DFT results

LDA gives NiCu₂Zn in P4/mmm (remark: without LO-TO splitting) a highest optical phonon frequency at Γ of 300 cm-1. rev-vdW-DF2 predicts that ferrous chloride in C2/m (+0.5% uniaxial strain along [010]) (remark: not the ground state) has a mean atomic volume of 21 Å3/atom. When unstrained FeCl2 (R-3m) is measured, the volume is 21.91 Å³/atom (diffraction). PBEsol predicts that a 2D sheet of molybdenum disulfide (+1.2% biaxial strain in its plane) has a computed Eg (direct) of 1.655 eV. PBEsol predicts that ordered Ge₀.₇₅Si₀.₂₅O₂ in R3̄ (remark: doubtful) has a direction-averaged hole mass mh (harmonic mean) of 0.886 m0. SevenNet-0 (machine-learned potential) predicts that Ca₂Hg₃Si in R3̄m has a mean atomic volume of 24 Å3/atom. PBEsol gives ordered W₀.₅Mo₀.₅GeSi in P4/mmm an incompressibility of 206 GPa. SevenNet-l3i5 (machine-learned potential) predicts that ordered YTa₀.₅Nb₀.₅O₄ in C2 has an incompressibility of 138 GPa. optB88-vdW predicts that Na₂CuCl₃ in P3̄m1 has a mean atomic volume of 20 Å3/atom. MS2 gives La₂TiFeO₆ in R3̄ a net magnetization of 0.0 μB/atom. PBEsol gives CSi₃ in P4̄m2 an average DOS within approximately ±0.2 eV of the Fermi level of 0.151 states/eV per atom and an average Fermi velocity of 4.039 10⁵ m/s. PBE+D3(BJ) predicts that VPtS₄ in P2/m has an average DOS within approximately ±0.2 eV of the Fermi level of 0.426 states/eV per atom, a spin polarization near EF of 75.50 % and a largest atomic spin magnetic moment of 1.140 μB. SevenNet-0 (machine-learned potential) gives WCrGe2Si2 in Amm2 (+3% biaxial strain in the (001) plane) an E(ε) − E(0) of 18.89 meV per atom and a mean biaxial stress (tension positive) of 7.031 GPa. r²SCAN gives Zr₃TaAl₂C₂ in P3m1 (-1.5% uniaxial strain along [0001]) an a-axis lattice constant of 3.264 Å, a cell parameter along the c axis of 14.19 Å, a density of 6.755 g/cm³, a ⟨dNN⟩ of 2.427 Å, a min. C–1NN distance of 2.206 Å and a longest center-to-vertex distance in the C coordination polyhedron of 2.299 Å. rev-vdW-DF2 gives manganese phosphorus trisulfide in C2/m (+2.25% uniaxial strain along [010]) a largest atomic spin magnetic moment of 4.167 μB, an E(ε) − E(0) of 2.476 meV per atom and a uniaxial stress σ (positive in tension) of 1.857 GPa. As measured, unstrained MnPS3 (monoclinic layered, antiferromagnetic, C2/m) has an ordered moment of 4.43 μB (for Mn, neutron powder diffraction). PBE predicts that LaSbO3 in P21/m (on the lattice of LaAsO3) has a ⟨dNN⟩ of 2.065 Å and an average of the 3 shortest interatomic distances from the Sb site of 1.979 Å. r²SCAN+rVV10 gives CrCoAs in P4/nmm (+4.5% biaxial strain in the (001) plane) an average DOS within approximately ±0.2 eV of the Fermi level of 0.581 states/eV per atom, a spin polarization near EF of 9.59 % and a largest atomic spin magnetic moment of 3.020 μB. vdW-DF2 predicts that BN in P-6m2 has a computed Eg (direct) of 4.530 eV. When BN (hexagonal (h-BN), P63/mmc) is measured, the smallest direct gap is 6.4 eV (film, 300 K, photocurrent spectroscopy). GFN1-xTB (tight binding) gives AlB₃N₄ in Imm2 (at 3 GPa) a mean atomic volume of 10 Å3/atom. GFN1-xTB (tight binding) gives rock-salt titanium carbide in Fm3̄m a mean atomic volume of 10 Å3/atom. Measurements on it find a volume of 10.13 Å³/atom (diffraction). PBEsol gives Sr₂TiIrO₆ in I4/m a mean atomic volume of 12 Å3/atom. PBEsol predicts that ordered PbHf₀.₅Ti₀.₅O₃ in Fm3̄m has a computed Eg (direct) of 2.466 eV. PBE gives MgHfFe₂Pt₂ in Imm2 (-1% biaxial strain in the (001) plane) a mean atomic volume of 16 Å3/atom. PBEsol gives 2H-copper aluminum oxide in P6₃/mmc (-3% uniaxial strain along [0001]) a softest optical mode frequency at q = 0 (negative if unstable) of 54.79 cm-1. PBEsol predicts that LiCoOSe in R3m (at 1.5 GPa) has an a-axis lattice constant of 3.134 Å, a cell parameter along the c axis of 16.91 Å, a density of 5.568 g/cm³, a ⟨dNN⟩ of 2.072 Å, a min. Co–1NN distance of 2.125 Å and a longest center-to-vertex distance in the Co coordination polyhedron of 2.231 Å.